Formula  Space group  System  experiment  Functional  Result
SnSiO4  Cmmm  Bi_Si center, 1 of 4 replaced  -  r²SCAN  a-axis length 6.510 Å; cell length b 6.520 Å; lattice constant c 3.035 Å; average distance from the impurity site to the 6 nearest atoms 2.170 Å; change in cell volume per atom 8.996 %
Sr2PdGe2  C2/m  -  -  r²SCAN  a-axis length 11.51 Å; cell length b 4.460 Å; lattice constant c 11.25 Å
high-pressure clinoenstatite (magnesium metasilicate)  C2/c  C_O center (4-fold site), 1 of 24 replaced  -  HSE  a-axis length 9.580 Å; cell length b 8.876 Å; lattice constant c 5.012 Å; avg. dopant–NN distance 1.787 Å; change in cell volume per atom 1.951 %
α-Bi2SeO5  Aem2  -  a = 11.425, b = 16.244, c = 5.487 Å (293 K, diffraction, on the paper's own axes)  r2SCAN+D3(BJ)  a-axis length 11.33 Å; cell length b 16.28 Å; lattice constant c 5.483 Å
indium disilicate (In2Si2O7)  C2/m  Mn_In center, 1 of 6 replaced  -  HSE  a-axis length 6.642 Å; cell length b 8.544 Å; lattice constant c 4.704 Å; average distance from the impurity site to the 6 nearest atoms 2.055 Å; change in cell volume per atom -1.748 %
BaLaAgS3  Cmcm  Se substituting for S (5-fold site), 1 in 18  -  r²SCAN  a-axis length 4.267 Å; cell length b 13.83 Å; lattice constant c 10.81 Å; avg. dopant–NN distance 2.626 Å; change in cell volume per atom 0.536 %
LaCrF6  Fm-3m  -  -  HSE  a-axis length 8.468 Å
WMoS2Se2  P-6m2  Te_S center, 1 of 8 replaced  -  r2SCAN+D3(BJ)  a-axis length 3.253 Å; lattice constant c 12.92 Å; average distance from the impurity site to the 3 nearest atoms 2.702 Å; change in cell volume per atom 3.109 %
ZrTa3C4  I4/mmm  -  -  r²SCAN  a-axis length 4.520 Å; lattice constant c 9.019 Å
niobium subcarbide (Nb2C)  Pnma  Sc_Nb center (site 2 of 2), 1 of 16 replaced  -  r²SCAN  a-axis length 10.94 Å; cell length b 3.126 Å; lattice constant c 4.983 Å; average distance from the impurity site to the 3 nearest atoms 2.261 Å; change in cell volume per atom 0.872 %
digallium pentatelluride (Ga2Te5)  I4/m  Nb_Ga center, with 12.5% niobium  -  r²SCAN  a-axis length 8.153 Å; lattice constant c 6.971 Å; average distance from the impurity site to the 4 nearest atoms 2.744 Å; change in cell volume per atom 0.824 %
SnSi2N4  Cc  O_N center (site 2 of 4), 1 of 16 replaced  -  HSE  a-axis length 6.568 Å; cell length b 9.858 Å; lattice constant c 5.787 Å; average distance from the impurity site to the 2 nearest atoms 1.705 Å; change in cell volume per atom 0.479 %
Ge3Sb2SeTe5  Cm  -  -  r2SCAN+rVV10  a-axis length 7.193 Å; cell length b 4.153 Å; lattice constant c 21.28 Å
Ga2Al3AsSb4  Cm  -  -  HSE  a-axis length 22.29 Å; cell length b 4.294 Å; lattice constant c 6.052 Å; D_calc 4.661 g/cm^3; nearest-neighbor distance averaged over all atoms 2.587 Å; angle between the a and c axes of the conventional cell 105.7 °
CdPo  F-43m  -  a = 6.665 Å  r²SCAN  a-axis length 6.752 Å
CoCu5Sn6  R-3  -  -  r²SCAN  a-axis length 7.069 Å; lattice constant c 15.13 Å; D_calc 8.282 g/cm^3; nearest-neighbor distance averaged over all atoms 2.540 Å; minimum atomic pair distance r_min 2.479 Å
Ti2TaNbC4  P4mm  Hf substituting for Ti (site 1 of 2), 1 in 8  -  r²SCAN  a-axis length 3.132 Å; lattice constant c 8.849 Å; average distance from the impurity site to the 6 nearest atoms 2.246 Å; change in cell volume per atom 1.264 %
HfZrSSe3  Cm  -  -  r2SCAN+D3(BJ)  a-axis length 13.85 Å; cell length b 3.734 Å; lattice constant c 6.465 Å; D_calc 6.049 g/cm^3; nearest-neighbor distance averaged over all atoms 2.606 Å; angle between the a and c axes of the conventional cell 117.8 °
CrHfCN  P4/mmm  F_C center, 1 of 8 replaced  -  GGA-PBEsol  a-axis length 3.160 Å; lattice constant c 4.279 Å; average distance from the impurity site to the 6 nearest atoms 2.355 Å; change in cell volume per atom 1.308 %
PbSnSTe  Cm  -  -  HSE  a-axis length 15.10 Å; cell length b 4.331 Å; lattice constant c 7.417 Å; D_calc 6.701 g/cm^3; nearest-neighbor distance averaged over all atoms 2.828 Å; angle between the a and c axes of the conventional cell 97.09 °
CrAl8  I4/mmm  -  -  r²SCAN  a-axis length 8.427 Å; lattice constant c 3.950 Å; D_calc 3.171 g/cm^3; nearest-neighbor distance averaged over all atoms 2.749 Å; minimum atomic pair distance r_min 2.729 Å
Y5S7  C2/m  Se_S center (site 2 of 4), 1 of 21 replaced  -  r²SCAN  a-axis length 12.88 Å; cell length b 3.812 Å; lattice constant c 11.64 Å; average distance from the impurity site to the 4 nearest atoms 2.805 Å; change in cell volume per atom 0.638 %
Ti3Si  Cmcm  Al substituting for Si, 1 in 8  -  r²SCAN  a-axis length 5.745 Å; cell length b 9.613 Å; lattice constant c 4.515 Å; average distance from the impurity site to the 12 nearest atoms 2.816 Å; change in cell volume per atom 0.880 %
Ba5Al5Sn  P-6m2  Bi substituting for Sn, 1 in 4  -  r²SCAN  a-axis length 6.062 Å; lattice constant c 11.26 Å; average distance from the impurity site to the 5 nearest atoms 3.595 Å; change in cell volume per atom 0.072 %